First-principles data

PET-OMat-S (machine-learned potential) predicts that rhombohedral MgTe7Zn6 [R3m, No. 160] has an elastic constant C44 of 14.86 GPa, a Hill-averaged Poisson ratio of 0.306, a polycrystalline longitudinal sound velocity of 3.490 km/s, a polycrystalline shear wave velocity of 1.844 km/s and a θ_D from elastic constants of 196.9 K. r²SCAN gives C10HgMn2O10 [P-1] (at 1.5 GPa) a direction-averaged hole mass m_h (harmonic mean) of 3.203 m_0. MACE-MPA-0 (machine-learned potential) gives rhombohedral GaMgO4Sc [R3m, No. 160] a wavenumber of the lowest-lying optical phonon at the Brillouin zone centre (negative if imaginary) of 113.5 cm-1. r2SCAN+D3(BJ) predicts that trigonal InSb5Te9 [P3m1, No. 156] has a modulus of rigidity (Hill average) of 13.20 GPa, a Young's modulus (Voigt–Reuss–Hill average) of 34.60 GPa, an elastic constant C11 of 67.70 GPa, an elastic constant C12 of 27.40 GPa, an elastic constant C13 of 18.23 GPa and an elastic constant C33 of 32.73 GPa. PET-OMat-S (machine-learned potential) predicts that cubic Ru3Ti5 [Im-3m, No. 229] has a mean atomic volume of 15 A^3/atom. r²SCAN gives cubic GaNiS8W4 [F-43m, No. 216] an enthalpy of formation of -0.7 eV per atom. rev-vdW-DF2 predicts that rhombohedral Bi2CdS4 [R-3m, No. 166] has a bulk elastic modulus of 40 GPa. OFR2 predicts that ZrAu7 [Fm-3m] has a mean atomic volume of 18 A^3/atom. WC predicts that Ga2BN3 [Imm2] has an electron effective mass of 0.28 m_0. HISS predicts that tetragonal AlAuCuInTe4 [I-4, No. 82] (+0.8% biaxial strain in the (110) plane) has a mean atomic volume of 30 A^3/atom. TM predicts that SrCuMnGe2 [I-4m2] has an enthalpy of formation of -0.4 eV per atom. rev-vdW-DF2 gives tetragonal F5Pb2Tl [I4/mmm, No. 139] (on the lattice of CsPb2F5) an average nearest-neighbor distance ⟨d_NN⟩ of 2.441 Å and an average distance from the Tl site to its 12 nearest neighbors of 3.130 Å. PET-OMat-S (machine-learned potential) gives Ag2CdSnTe4 [I-42m] a modulus of rigidity (Hill average) of 11.70 GPa, a Young's modulus (Voigt–Reuss–Hill average) of 31.68 GPa, an elastic constant C11 of 44.72 GPa, an elastic constant C12 of 32.12 GPa, an elastic constant C13 of 31.39 GPa and an elastic constant C33 of 44.76 GPa. r²SCAN gives orthorhombic AgMgRbTe2 [Cmme, No. 67] a ρ of 4.499 g/cm^3, an average nearest-neighbor distance ⟨d_NN⟩ of 2.920 Å, a length of lattice vector a of 6.631 Å, a b of 15.47 Å, a cell length c of 6.806 Å and an average distance from the Ag site to its 2 nearest neighbors of 2.635 Å. MS1 predicts that hexagonal AsAuC2Ti4 [P-6m2, No. 187] has a density of states within about 0.2 eV of the Fermi energy of 0.671 states/eV per atom. AM05 gives orthorhombic Ga2Ti [Cmmm, No. 65] (+2.4% uniaxial strain along [010]) a calculated E_g of 0.0 eV. LDA gives hexagonal aluminum diboride [P6/mmm, No. 191] (+1% uniaxial strain along [1-100]) a density of states within about 0.2 eV of the Fermi energy of 0.122 states/eV per atom, a ΔE vs. the undeformed cell of 1.470 meV per atom and an axial stress under uniaxial loading (tensile positive) of 5.731 GPa. SCAN gives tetragonal AsCs2Mg4Rb2Sb3 [I4mm, No. 107] a calculated E_g (direct) of 1.475 eV. PBEsol gives rhombohedral Ba3O9W2 [R-3m, No. 166] a mean atomic volume of 14 A^3/atom. In experiments on Ba3O9W2 (R-3c), the volume is 14.80 Å³/atom (diffraction). HSE06 predicts that KPH [P1] (-1.5% uniaxial strain along [100]) has a calculated E_g of 2.7 eV. OFR2 predicts that cubic MgMnNb6 [Pm-3, No. 200] (-2.4% uniaxial strain along [111]) (remark: doubtful: the average over energy may be far from the value at the Fermi level itself, and can even change the other way) has a density of states within about 0.2 eV of the Fermi energy of 0.738 states/eV per atom. r²SCAN gives trigonal C4MoSiW2 [P3m1, No. 156] (P3m1 order with 30% unlike pairs) a calculated E_g of 0.0 eV. PBEsol predicts that Ga2S3 [Cm] (-0.8% uniaxial strain along [001]) has an electron effective mass of 0.30 m_0. WC predicts that tetragonal MnPt9Zr2 [P4/mmm, No. 123] has a density of states within about 0.4 eV of the Fermi energy of 0.542 states/eV per atom, a near-E_F spin polarization of 20.40 % and a highest spin moment of any atom of 4.005 Bohr magnetons. LDA predicts that hexagonal B2GaN3 [P-6m2, No. 187] (on the lattice of AlB2N3) has a density of states within about 0.4 eV of the Fermi energy of 0.180 states/eV per atom. HSE06 gives monoclinic In2Li2S6Si [Cc, No. 9] an enthalpy of formation of -1.0 eV per atom. r2SCAN+D3(BJ) predicts that monoclinic Mo2Re2S7Te [Pm, No. 6] has a mean atomic volume of 19 A^3/atom. r²SCAN gives HgZn3Se2Te2 [Pmm2] a wavenumber of the lowest-lying optical phonon at the Brillouin zone centre (negative if imaginary) of 22.14 cm-1. PET-MAD-S 1.6 (machine-learned potential) gives Na5InF8 [I-4] a modulus of rigidity (Hill average) of 22.48 GPa, a Young's modulus (Voigt–Reuss–Hill average) of 59.90 GPa, a relative energy E_rel (reference: R-3m structure) of 5.72 meV per atom, a Hill-averaged Poisson ratio of 0.332, a polycrystalline longitudinal sound velocity of 4.761 km/s and a polycrystalline shear wave velocity of 2.386 km/s. r2SCAN+D3(BJ) predicts that trigonal Pt3Se7TeZr [P3m1, No. 156] (+3% uniaxial strain along [11-20]) has an average transverse strain of -1.389 %. MACE-MPA-0 (machine-learned potential) gives TaNbCo4 [P-3m1] (P-3m1 order with 62% unlike pairs) a modulus of rigidity (Hill average) of 67.54 GPa, a Young's modulus (Voigt–Reuss–Hill average) of 183.5 GPa, a highest Γ-point phonon frequency of the simulation cell of 307.9 cm-1, an energy relative to the ordered P63mc structure of 2.014 meV per atom, a Hill-averaged Poisson ratio of 0.358 and a polycrystalline longitudinal sound velocity of 5.274 km/s. r²SCAN gives Zr2Co2GeSb [I-42d] a ρ of 7.718 g/cm^3, an average nearest-neighbor distance ⟨d_NN⟩ of 2.550 Å, a length of lattice vector a of 5.979 Å, a cell length c of 11.91 Å and an average distance from the Co site to its 8 nearest neighbors of 2.586 Å.